First-principles data

With DFT (LDA), we obtain for hcp elemental iron a mean atomic volume of 10 Å3/atom. In the lab, Fe (Im-3m) shows a volume of 11.64 Å³/atom (10 K, diffraction).

With DFT-PBEsol, we obtain for ordered LiNb0.5Ta0.5O3 (R3, #146) (remark: doubtful: it includes the strain energy of another functional's geometry) a formation energy of -2.7 eV/atom.

Calculations on InCu2Ag3 (P-6m2, #187) with PW91 yield a mean atomic volume of 17 Å3/atom.

With DFT-PBE, we obtain for Ga2YB3N6 (P3m1) a ρ of 4.963 g/cm3, a mean nearest-neighbor separation of 1.717 Å, a cell length a of 2.970 Å, a lattice constant c of 15.11 Å and an average nearest-neighbor distance at the 3-coordinate Y site of 2.093 Å.